DFT results

With SevenNet-l3i5+D3(BJ) (machine-learned potential), we obtain for BaH2 (Fm-3m, cubic) a total-energy difference E − E_Pnma of 10.05 meV/atom. Calculations on Al2In3N6Sc (P31m, trigonal) (-1.6% strain applied along the [11-20] axis) with AM05 yield a directionally averaged hole effective mass (harmonic mean) of 0.518 m₀, an elastic strain energy of 1.784 meV/atom and a σ_uniaxial (tensile > 0) of -2.592 GPa. With PBE+D3(BJ), we obtain for BiSe4V (P-6m2, hexagonal) (strained +3% in shear between [11-20] and [0001]) a net spin moment of 0.17 μB per atom. Calculations on S3SeSnZr (P3m1, trigonal) (+1.5% strain applied along the [1-100] axis) with GW (G0W0@LDA) yield a calculated band gap of 0.78 eV. With WC, we obtain for BP (P63/mmc, hexagonal) a V/N of 10.2 Å^3/atom. Measurements on BP (F-43m) find a volume of 11.77 Å³/atom (diffraction). Calculations on Pb4SeSTe2 (P4/mmm) with r²SCAN0 yield a calculated direct gap E_g,dir of 0.984 eV. Calculations on GeMnO4 (Cmmm, orthorhombic) with GGA-PBE (remark: not the ground state) yield a ρ_calc of 5.497 g/cm³, an average nearest-neighbour interatomic distance of 1.896 angstrom, an a of 6.296 angstrom, a b-axis length of 6.344 angstrom, a unit-cell edge length c of 2.898 angstrom and a ⟨d⟩ from the Ge site to its 6 NNs of 1.913 angstrom. Calculations on C15 Al2Ca (Fd-3m, cubic) with DFT-LDA yield an electronic density of states near the Fermi level (within about 0.2 eV) of 0.467 states/eV per atom.